Simulation summary

When InAuO (P-42m) is calculated with DFT-PBEsol (remark: without LO-TO splitting), the highest zone-center phonon frequency is 576 cm-1.
When arsenopyrite (FeAsS) ([100], [010] shear strain component = +2.25%) is calculated with GW (G₀W₀@PBE), the computed band gap is 1.00 eV. As measured, unstrained FeAsS (P21/c) has a band gap of 0.78 eV.
We ran vdW-DF-cx on a two-dimensional (2D) nanosheet of Fe2SbCl and found that its net magnetic moment is 1.23 μB/atom.
When Mg3Zn2S3Se2 (R3m) is calculated with DFT-PBEsol, the density is 3.375 g/cm³, the mean distance to the nearest neighbour is 2.396 Å, the lattice constant a is 3.996 Å, the lattice constant c is 48.87 Å and the mean distance from the Mg site to its 4 nearest neighbours is 2.463 Å.
We ran DFT-r2SCAN on Bi2CoNiO6 (C2/c) and found that its largest spin moment on one atom is 1.590 μB.
We ran DFT (LDA) on cubic perovskite RbGeI3 (at 2 GPa) and found that its volume is 35.6 Å³/atom. Experimentally, RbGeI3 (Pm-3m) at ambient pressure has a volume of 43.07 Å³/atom (diffraction).
We ran GW (G₀W₀@PBEsol) on 4H-SiC (ε_biax = +2% in the (11-20) plane, all other strains zero) and found that its computed band gap is 2.86 eV. Experiment gives SiC (4H, P63mc) a band gap of 3.28 eV (p-type).
When Sr2SnTiO6 (I4/m) is calculated with DFT-PBEsol, the energy relative to the P4/mmm structure is -25.39 meV/atom.
We ran MACE-MPA-0 (machine-learned potential) on RuWN2 (P4/mmm) and found that its lowest optical phonon at the zone centre (negative if imaginary) is -391.5 cm⁻¹.
We ran DFT-PBE on La2Ni12As7 (P-6) and found that its volume is 14.4 Å³/atom.
When Ba2SrHf3O9 (P4/mmm) is calculated with SevenNet-l3i5 (machine-learned potential), the formation energy is -3.38 eV/atom.
When a two-dimensional (2D) nanosheet of ordered HfSe1.5S0.5 (+1.6% uniaxial strain along the shortest lattice vector, other dimensions fixed) is calculated with revTPSS, the mean electron effective mass is 0.33 m_e.
When Rb2PbCdCl6 (P4/mmm) (at 1.5 GPa) is calculated with HSE06@PBE, the computed band gap is 1.62 eV.
When η2-AlCu (C2/m) (input structure in space group P-1) is calculated with DFT-r2SCAN, the volume is 13.7 Å³/atom. In experiments on it, the volume is 14.03 Å³/atom (diffraction).
We ran DFT-PBEsol on ordered ZnS0.5Se0.5 (F-43m) and found that its formation energy is -0.73 eV/atom.
When rock-salt HfC (Fm-3m) is calculated with DFT-PBE, the volume is 12.6 Å³/atom.
When L10 CoPt is calculated with DFT-r2SCAN (remark: without LO-TO splitting), the highest zone-center phonon frequency is 207 cm-1.
When TaWTi2N4 (P3m1) (+1.6% strain applied along the [0001] axis) is calculated with DFT-PBEsol, the volume is 10.0 Å³/atom.
When Ca2ZrTeO6 (C2/m) is calculated with SevenNet-l3i5 (machine-learned potential), the shear modulus (Hill average) is 61.33 GPa, the Young's modulus (Hill average) is 160.1 GPa, the Poisson's ratio (Hill average) is 0.305, the longitudinal speed of sound in a polycrystal is 6.808 km/s, the transverse speed of sound in a polycrystal is 3.606 km/s and the elastic Debye temperature is 499.0 K.
We ran PET-OMat-S (machine-learned potential) on NbMo3N4 (P-6m2) and found that its formation energy is -0.63 eV/atom.
When InGaZnO4 (R3m) (-4.5% [0001] uniaxial strain, lateral dimensions fixed) is calculated with DFT (LDA), the uniaxial stress, positive in tension is -14.02 GPa.
We ran DFT-PBE on Mg6As2BiSb (C2) and found that its density is 3.817 g/cm³ and its mean distance to the nearest neighbour is 2.740 Å.
When MgCd2Zn3Se6 (P31m) is calculated with DFT (LDA), the mean electron effective mass is 0.09 m_e.
We ran vdW-DF-C09 on ordered Ga0.75Al0.25N (Pm) and found that its mean electron effective mass is 0.21 m_e.
When In3PSb2 (I-4m2) is calculated with PET-MAD-S 1.6 (machine-learned potential), the elastic constant C44 is 31.38 GPa, the Poisson's ratio (Hill average) is 0.294, the Vickers hardness (empirical estimate) is 3.542 GPa, the longitudinal speed of sound in a polycrystal is 3.851 km/s, the transverse speed of sound in a polycrystal is 2.081 km/s and the elastic Debye temperature is 218.7 K.
When MgSiO3 (Cm) (biaxially strained by +0.75% in the (100) plane) is calculated with DFT-PBEsol, the longest distance from Mg to its first shell of neighbours is 2.339 Å and the strain normal to the (100) plane is -1.651 %.
When SrPbF4 (P4/nmm) is calculated with LAK, the mean electron effective mass is 0.64 m_e.
We ran PET-OMat-S (machine-learned potential) on L12 Pt3Ga (Pm-3m) and found that its volume is 15.3 Å³/atom. In experiments on Pt3Ga (P4/mbm), the volume is 14.76 Å³/atom (diffraction).
We ran MACE-MPA-0 (machine-learned potential) on Hg3SSeTe (P3m1) and found that its shear modulus (Hill average) is 13.67 GPa, its Young's modulus (Hill average) is 36.72 GPa, its elastic constant C11 is 61.23 GPa, its elastic constant C12 is 29.02 GPa, its elastic constant C13 is 25.29 GPa and its elastic constant C33 is 69.04 GPa.
When alpha-Bi2SeO5 (Aem2) is calculated with r2SCAN+D3(BJ), the longest distance from O to its first shell of neighbours is 2.438 Å.
We ran DFT-PBEsol on CSn3 (Pm) and found that its density of states within about 0.4 eV of the Fermi level is 0.385 states/eV per atom.
When Sc2BiAlO6 (R3) is calculated with MS2, the computed band gap is 2.78 eV.